## Tb₂Ni₆Ge₅ (I4/mmm, No. 139)
DFT (PBE) results
E_f: -0.55 eV/atom

## Sn₇Si₅ (P3m1, No. 156), -2.4% uniaxial strain along [11-20]
GFN1-xTB (tight binding) results
volume: 27.8 Å^3/atom

## SiO₂ (C2/c, No. 15)
BKS (force field) results
remark: doubtful: it relaxed to a cell whose proportions differ from the given one's by over 8%
volume: 13.2 Å^3/atom
lab value: volume = 17.22 Å³/atom (diffraction)

## Pb₅S₂Se₃ (Immm, No. 71), at 0.5 GPa
DFT (PBEsol) results
unit-cell edge length a: 4.239 Å
cell length b: 6.003 Å
unit-cell edge length c: 21.20 Å
density: 8.230 g/cm^3
mean nearest-neighbour distance: 2.977 Å
⟨d⟩ from the Pb site to its 6 NNs: 3.000 Å

## TaGe (P6₃/mmc, No. 194)
DFT (PBE) results
lowest zone-center optical phonon frequency (negative if imaginary): 31.10 1/cm

## SrLaFeTiO₆ (F-43m, No. 216)
MACE-MPA-0 (machine-learned potential) results
volume: 12.4 Å^3/atom

## LiSbS2 (R3m)
DFT (PBEsol) results
m_e*: 0.78 m0

## NbCo₂ (Fd-3m, No. 227)
DFT (PBEsol) results
volume: 12.2 Å^3/atom
lab value: volume = 12.95 Å³/atom (diffraction)